[r2SCAN] Ag₁₄AuGa (space group Amm2, #38): formation energy = 0.0 eV per atom
[r²SCAN+rVV10] rock salt ScSb (space group Fm3̄m, #225): formation energy = -1.1 eV per atom [experiment: formation enthalpy = -224 kJ/mol, or -1.161 eV/atom (298 K, direct synthesis calorimetry)]
[r2SCAN] Y₅CoZn₄ (space group P4/mmm, #123): formation energy = -0.3 eV per atom
[r2SCAN] PuPt₂GeH (space group Cmcm, #63): formation energy = -0.7 eV per atom
[r2SCAN] Cr₃SnS₈ (space group R3̄m, #166): formation energy = -0.6 eV per atom
[r²SCAN+rVV10] KTh₂Se₆ (space group Immm, #71): formation energy = -1.7 eV per atom
[r2SCAN] Rb₂Cu₂Si₈O₁₉ (space group P2₁/m, #11): formation energy = -2.7 eV per atom
[r2SCAN] Cu₁₀Zn (space group C2/m, #12): formation energy = 0.0 eV per atom
[r2SCAN] Ti₂Fe₃Al (space group P6₃/mmc, #194): formation energy = -0.3 eV per atom
[r²SCAN+rVV10] Ba₄InBi₄ (space group P4₂/nmc, #137): formation energy = -1.0 eV per atom
[r²SCAN+U] GaV2O6 (space group P42nm): formation energy = -2.3 eV per atom
[r²SCAN+rVV10] C₁₁H₁₂N₄O₇S (space group P1, #1): formation energy = -0.2 eV per atom
[r²SCAN+rVV10] Rb2(O2)Br2 (space group P-3m1): formation energy = -1.3 eV per atom
[r2SCAN] KNaSeO₃ (space group P3̄m1, #164): formation energy = -1.6 eV per atom
[r2SCAN] GdOs₃O₉ (space group P2₁/m, #11): formation energy = -1.6 eV per atom
[r2SCAN] Hf₄AuC₃ (space group P6₃/mmc, #194): formation energy = -1.0 eV per atom
[r2SCAN] Fr2HoAgF6 (space group Fm-3m): formation energy = -3.2 eV per atom
[r2SCAN] WCo₅Ga₄ (space group P4/mmm, #123): formation energy = -0.1 eV per atom
[r2SCAN] ScMnB₄ (space group Pbam, #55): formation energy = -0.7 eV per atom
[r2SCAN] Ca3Ru2Ge4 (space group C2/m): formation energy = -0.6 eV per atom
[r2SCAN] CsPuTaO₆ (space group Imma, #74): formation energy = -2.8 eV per atom
[r²SCAN+rVV10] Hg2TeS (space group R3m): formation energy = -0.1 eV per atom
[r²SCAN+rVV10] Sc(NO₃)₃ (space group P2₁/c, #14): formation energy = -1.0 eV per atom
[r2SCAN] Ti₅VC₄ (space group C2/m, #12): formation energy = -0.8 eV per atom